{"compound": "fcc argon", "system": "pressure: 3 GPa", "method": "HSE06+D3", "theoretical bandgap energy [eV]": 10.75, "experimental value": "Ar (Fm-3m) at ambient pressure: band gap = 14.2 eV (exciton series limit in absorption and reflection)"}
{"compound": "Pb₃SnBeTe₅", "space_group": "R3m", "method": "AK13", "theoretical bandgap energy [eV]": 0.00}
{"compound": "C₄H₁₆Cl₆N₂Pt", "space_group": "Immm", "system": "uniaxial [100] strain of -1.6%", "method": "r²SCAN+rVV10", "theoretical bandgap energy [eV]": 2.39}
{"compound": "ordered NbMo₂.₅W₂.₅", "space_group": "P2/c", "system": "(001)-plane biaxial strain: +1%", "method": "HISS", "theoretical bandgap energy [eV]": 0.00}
{"compound": "C₁₄H₈Se₂", "space_group": "P2₁/c", "method": "HSE12", "theoretical bandgap energy [eV]": 3.37}
{"compound": "Ti₂PtNiSi₂", "space_group": "R3m", "method": "B3LYP", "theoretical bandgap energy [eV]": 1.81}
{"compound": "C₃H₉ISn", "space_group": "P2₁/m", "system": "pressure: 4.5 GPa", "method": "DD-r²SCANH", "remark": "doubtful: the cells may differ in a second way, such as a distortion that only some of them made, so their differences needn't come from the stated change", "theoretical bandgap energy [eV]": 5.25}
{"compound": "SrY₂Cl₈", "space_group": "P4/mmm", "method": "HSE06", "theoretical bandgap energy [eV]": 4.62}
{"compound": "SnReSSe₃", "space_group": "Pm", "method": "HSE06", "theoretical bandgap energy [eV]": 0.00}
{"compound": "Hg₄Zn₃Se₂Te₅", "space_group": "R3m", "system": "strained +4.5% in shear between [11̄00] and [0001]", "method": "r2SCAN", "theoretical bandgap energy [eV]": 0.00}
{"compound": "Pb₂ZnGe₂O₇", "space_group": "P4̄2₁m", "method": "sX-LDA", "theoretical bandgap energy [eV]": 3.25}
{"compound": "In₂NbVO₈", "space_group": "P2", "method": "HSE06", "theoretical bandgap energy [eV]": 3.47}
{"compound": "CaWS₄", "space_group": "I4₁/a", "method": "GW (G₀W₀@r²SCAN)", "theoretical bandgap energy [eV]": 2.07}
{"compound": "Ba2Na3Se2Te2", "space_group": "I4/mmm", "method": "r2SCAN", "theoretical bandgap energy [eV]": 0.00}
{"compound": "Pb₂CdTe₃", "space_group": "I4/mmm", "system": "lattice fixed to that of Hg₂CdTe₃", "method": "r²SCAN+SOC", "theoretical bandgap energy [eV]": 0.00}
{"compound": "ordered MgMn₂Se₂Te₀.₅S₀.₅", "space_group": "Cm", "method": "TASK", "theoretical bandgap energy [eV]": 2.18}
{"compound": "AgCuS (silver copper sulfide)", "space_group": "Cmcm", "method": "r2SCAN", "theoretical bandgap energy [eV]": 0.44, "experimental value": "AgCuS (room-temperature orthorhombic (beta), Cmc21): band gap = 0.9 eV (optical diffuse reflectance)"}
{"compound": "CrRhAs", "space_group": "P6̄2m", "system": "uud state", "method": "HSE06", "theoretical bandgap energy [eV]": 0.00, "experimental value": "CrRhAs (P-62m): band gap = 0 eV (a metal, no gap)"}
{"compound": "ordered Mg₀.₂₅Zn₀.₂₅Hg₀.₅Te", "space_group": "I4̄2m", "system": "+3% biaxial strain in (001), no Poisson relaxation", "method": "TPSSh", "theoretical bandgap energy [eV]": 0.88}
{"compound": "Fe₂Co₂Pd₃", "space_group": "R3m", "system": "(0001)-plane biaxial strain: +0.8%", "method": "HSE06", "theoretical bandgap energy [eV]": 0.00}
{"compound": "CH4N2Se", "space_group": "Pmc21", "system": "at 1 GPa", "method": "r²SCAN+D3(BJ)", "theoretical bandgap energy [eV]": 3.13}
{"compound": "NiLu₂S₄", "space_group": "Fd3̄m", "method": "HSE06", "remark": "not the ground state", "theoretical bandgap energy [eV]": 0.00}
{"compound": "InGa3AlSb5", "space_group": "Cm", "system": "+3% uniaxial strain along [1-100]", "method": "LDA", "theoretical bandgap energy [eV]": 0.00}
{"compound": "SrHOI", "space_group": "C2/m", "system": "lattice fixed to that of SrHOBr", "method": "HSE06", "theoretical bandgap energy [eV]": 5.43}